r²SCAN gives tetragonal Mn6AuGaC2 (manganese gold gallium carbide) (space group P4/mmm) (+1% (100) biaxial strain, out-of-plane dimension fixed) a magnetic moment per atom of 1.9 μB per atom.

HSE predicts that WVS4 (space group P-6m2) (+1% biaxial strain in the (0001) plane) has a magnetic moment per atom of 0.2 μB per atom.

GGA-PBEsol gives Sr2TiRuO6 (space group P4/mmm) a magnetic moment per atom of 0.0 μB per atom.

r²SCAN gives hexagonal EuGe2 (europium digermanide) (space group P6/mmm) a magnetic moment per atom of 2.3 μB per atom.

GGA-PBE gives Ba2CrSi3 (space group Pnma) a magnetic moment per atom of 0.0 μB per atom.

GGA-PBE gives trigonal ZnMn3Te4 (zinc manganese telluride) (space group P-3m1) a magnetic moment per atom of 1.5 μB per atom.

DFT-LDA predicts that CuMn2AsSe4 (space group Cm) has a magnetic moment per atom of 0.0 μB per atom.

rev-vdW-DF2 predicts that monoclinic Mn2P2S3Se3 (space group Cm) has a magnetic moment per atom of 0.0 μB per atom.

GGA-PBE gives CaFe2Te4 (space group Imma) a magnetic moment per atom of 0.0 μB per atom.

r²SCAN gives hexagonal YTiO3 (yttrium titanium oxide) (space group P63/mmc) a magnetic moment per atom of 0.0 μB per atom. In the lab, YTiO3 (Pnma) shows a saturation moment per atom of 0.166 μB (single crystal).

GGA-PBE predicts that trigonal Cu2CdSiO4 (space group P-3m1) (cell parameters taken from Cu2ZnSiO4) has a magnetic moment per atom of 0.0 μB per atom.

GGA-PBEsol predicts that L12 Fe3Ga (space group Pm-3m) has a magnetic moment per atom of 1.7 μB per atom.

PW91 gives tetragonal LuCeSn6 intermetallic (space group P4/mmm) a magnetic moment per atom of 0.1 μB per atom.

r²SCAN gives C14 ZrMn2 (+1.5% axial strain in the [11-20] direction) (remark: doubtful) a magnetic moment per atom of 0.6 μB per atom.

GGA-PBE gives monoclinic NaCu3F7 (sodium copper fluoride) (space group C2/c) ((010) biaxial strain, ε = -3%) (remark: doubtful) a magnetic moment per atom of 0.1 μB per atom.

GGA-PBE predicts that CrSi (space group P63/mmc) (spins alternating (0001) planes) has a magnetic moment per atom of 0.0 μB per atom.

rSCAN predicts that monoclinic CdMn2O3 (cadmium manganese oxide) (space group C2/m) (AFM stacking of FM (010) layers) has a magnetic moment per atom of 0.0 μB per atom.

PBE+U gives orthorhombic CaMgV2O6 (calcium magnesium vanadium oxide) (space group Cmcm) a magnetic moment per atom of 0.0 μB per atom.

r²SCAN gives monoclinic HgNiAs2O7 (space group C2/c) a magnetic moment per atom of 0.2 μB per atom.

GGA-PBE gives Y2MnNiO6 (space group P-6m2) a magnetic moment per atom of 0.4 μB per atom. In the lab, Y2MnNiO6 (P21/c) shows a saturation moment per atom of 0.497 μB (polycrystal, 5 K, magnetization up to 5 T).

PBE+U gives monoclinic EuNiGe (europium nickel germanide) (space group P21/c) a magnetic moment per atom of 2.3 μB per atom.

GGA-PBEsol predicts that tetragonal LaMnGa2 intermetallic (space group P4/mmm) ((001) biaxial strain, ε = -2.4%) has a magnetic moment per atom of 0.8 μB per atom.

rVV10 predicts that tetragonal Fe4Co3Ni intermetallic (space group I4/mmm) (+2.4% (100) biaxial strain, out-of-plane dimension fixed) has a magnetic moment per atom of 2.1 μB per atom.

GGA-PBEsol gives ThCr2Si2-type BaCo2As2 (space group I4/mmm) a magnetic moment per atom of 0.1 μB per atom.